Task: estimate the PBEsol result for orthorhombic Ca2MgPdZn in Imm2.
Answer: V/N 23.3 Å³ per atom

Task: estimate the PBEsol result for orthorhombic Na2Ge2Se5 in Cmcm (uniaxial [010] strain of -0.8%).
Answer: unit-cell edge length a 13.38 Å, b-axis lattice constant 13.27 Å, unit-cell parameter c 10.99 Å, volumetric mass density 3.992 g/cm3, average nearest-neighbor distance 2.491 Å and minimum distance from Se to its nearest neighbors 2.304 Å
As measured, Na2Ge2Se5 (Cmcm) has a = 13.507, b = 13.363, c = 11.034 Å (diffraction, on the paper's own axes). As measured, unstrained Na2Ge2Se5 (orthorhombic, first modification) has a density of 4 g/cm³ (experimental density).

Q: What does B3LYP give for cubic NiTiF6 in Fm-3m?
A: The computed Eg is 5.09 eV.

Task: estimate the PBEsol result for tetragonal ordered Sc0.5Al0.5N in P-4m2.
Answer: compression modulus 169 GPa

Q: What does AM05 give for rhombohedral ordered Mg0.5Zn0.5Se in R-3m?
A: The V/N is 19.4 Å³ per atom.

Task: estimate the GLLB-SC result for orthorhombic Ga2AlAs3 in Imm2.
Answer: hole eff. mass (directional harmonic avg.) 0.152 m_e

Task: estimate the PBE+D3(BJ) result for rhombohedral AuAgO8Br2 in R3m (under 1.5 GPa) (remark: doubtful: the gap is so narrow that the bands may be inverted).
Answer: conduction-band effective mass 0.14 m_e

Task: estimate the HSE06@PBE result for normal spinel MgGa2O4 ((001)-plane biaxial strain: +1%).
Answer: computed smallest valence-to-conduction band gap at the same k-point 4.605 eV

Task: estimate the r2SCAN result for orthorhombic FeS in Pnma.
Answer: density of states within about 0.2 eV of the Fermi energy 0.623 states/eV per atom

Task: estimate the r2SCAN result for monoclinic SnSSe in Cc (uniaxial [010] strain of +0.8%).
Answer: conduction-band effective mass 0.33 m_e

Q: What does PBEsol give for trigonal CdSe in P3_121?
A: The volumetric mass density is 6.495 g/cm3 and the unit-cell edge length a is 4.166 Å.
Measurements on CdSe (P63mc) find a density of 5.74 g/cm³ (300 K).

Task: estimate the AM05 result for fcc Ni.
Answer: elastic stiffness c12 182.4 GPa, elastic stiffness c44 149.6 GPa and maximum atom-resolved spin moment 0.583 μ_B
As measured, it has a C12 of 150 GPa (fcc, single crystal), a C44 of 125 GPa (fcc) and an ordered moment of 0.6 μB (for Ni, reduced to saturation at 0 K).

Q: What does r2SCAN give for orthorhombic ordered Mg0.4Cd0.6O in Imm2 (fixed Mg2Cu3O5 cell)?
A: The computed Eg is 1.07 eV.

Q: What does PBE+D3(BJ) give for monoclinic Bi2Sc2Se3Te3 in Cm (under 1.5 GPa)?
A: The computed Eg is 0.23 eV.

Q: What does optB88-vdW give for CoInCu in P3m1?
A: The total magnetic moment per atom is 0.00 μ_B/atom.

Task: estimate the HSE06 result for h-BN in P6_3/mmc.
Answer: computed Eg 4.76 eV
In the lab, it shows a band gap of 6.0 eV (hexagonal (α-BN), approximate).